Computed values

ordered Hf$_{0.5}$Ti$_{0.5}$Si$_{0.5}$Ge$_{0.5}$ [P1, triclinic], neutral hafnium monovacancy (next to 3 Ge and 4 Si), supercell size: 32 atoms, reference: pure elements / SevenNet-l3i5 (machine-learned potential) / ΔE$_{f}$ 2.81 eV
ordered PdTeSe$_{0.5}$S$_{0.5}$ [P3m1, trigonal], iodine-on-selenium substitution (site 2 of 2), site fraction 1/6 / optB88-vdW / density of states N(E) averaged over approximately E$_{F}$ ± 0.4 eV 0.486 states/eV per atom
Ti$_{2}$HfC$_{3}$ [P-3m1, trigonal], (10-10) facet, 10.9 Å thick layer / PBE / surface energy γ 3.96 J/m2
tantalum disilicide [I4/mmm, tetragonal], (001) facet, 8.2 Å thick layer / RPBE / work function φ 4.08 eV; vs measured: TaSi2 (P6222): work function 4.71 eV (298 K)
Al$_{3}$Pt$_{2}$ [P-3m1, trigonal], (0001) facet, 10.5 Å thick layer / PBEsol / density of states N(E) averaged over approximately E$_{F}$ ± 0.2 eV 0.187 states/eV per atom
Hf$_{2}$CN [P4/mmm, tetragonal], boron-on-carbon substitution, doped with 25% boron / PBEsol / density of states N(E) averaged over approximately E$_{F}$ ± 0.4 eV 0.227 states/eV per atom
zinc telluride [F-43m, cubic], (110) facet, 10.9 Å thick layer / PBE / E$_{vac}$ − E$_{VBM}$ 5.19 eV; vs measured: ionisation energy 5.76 eV ((110) face)
FeNiAl2 [Fm-3m] / EAM (force field) / cell volume per atom 13.3 Å3/atom
Al$_{6}$TiTa [P-6m2, hexagonal], neutral tantalum antisite on the aluminum site (site 1 of 2), supercell size: 24 atoms, reference: pure elements / PBEsol / ΔE$_{f}$ 0.12 eV
wolframite-type MgWO4 [P2/c], (001) surface, 9.9 Å film / PET-MAD-S 1.6 (machine-learned potential) / surface energy γ 1.16 J/m2
wurtzite cadmium(II) selenide / r2SCAN / cell volume per atom 28.9 Å3/atom; vs measured: volume 28.05 Å³/atom (diffraction)
ZrLi$_{2}$SiO$_{5}$ [P4/nmm, tetragonal] / MACE-MPA-0 (machine-learned potential) / formation energy from the elements -2.90 eV per atom
boron thiophosphate [I-4, tetragonal], (100) facet, 13.2 Å thick layer / revTPSS / CBM depth below vacuum 3.32 eV
copper zinc tin selenide [I-42m, tetragonal], iodine-on-selenium substitution, site fraction 1/20 / PBEsol (remark: doubtful: it includes the strain energy of another functional's geometry) / substitution energy E$_{sub}$ 0.12 eV
WZrN$_{2}$ [P-6, hexagonal], bismuth-on-zirconium substitution (3-fold site), doped with 16.7% bismuth / r2SCAN+rVV10 / density of states N(E) averaged over approximately E$_{F}$ ± 0.4 eV 0.192 states/eV per atom
SnPtS [P2$_{1}$3, cubic] / PBE (remark: doubtful: it includes the strain energy of another functional's geometry) / formation energy from the elements -0.55 eV per atom